First-principles data

Calculations on O3-NaCoO2 (space group R-3m) with r2SCAN+U yield a volume of 9 Å³ per atom.

Calculations on cubic CaPdGe₃ (space group Pm3̄n) with r2SCAN yield a volume of 19 Å³ per atom.

With r2SCAN, we obtain for cubic Al₁₆GeAs₁₅ (space group I4̄3m) a volume of 23 Å³ per atom.

Calculations on ZrNb2S7 (space group P21/m) with r2SCAN+rVV10 yield a volume of 21 Å³ per atom.

In experiments on KAg2SbS4 (I-42m), the volume is 25.01 Å³/atom (diffraction). With r2SCAN+rVV10, we obtain for tetragonal KAg₂SbS₄ (space group I4̄2m) a volume of 25 Å³ per atom.

With r2SCAN, we obtain for cubic RhAgCdSi (space group F4̄3m) a volume of 16 Å³ per atom.

With r2SCAN+rVV10, we obtain for orthorhombic Zr₂S (space group Pnma) a volume of 18 Å³ per atom.

Calculations on monoclinic Rb₃LuF₆ (space group C2/c) (without spin polarization) with r2SCAN+rVV10 yield a volume of 19 Å³ per atom.